Calculations on MnCu4In3 (space group P3m1) with PET-OMat-S (machine-learned potential) yield a volume of 17.3 Å³ per atom.
Experimentally, unstrained GeSe (Pnma) has a volume of 22.57 Å³/atom (diffraction). Calculations on GeSe (space group P63/mmc) (+2.4% biaxial strain in the (10-10) plane) with HISS yield a volume of 23.0 Å³ per atom.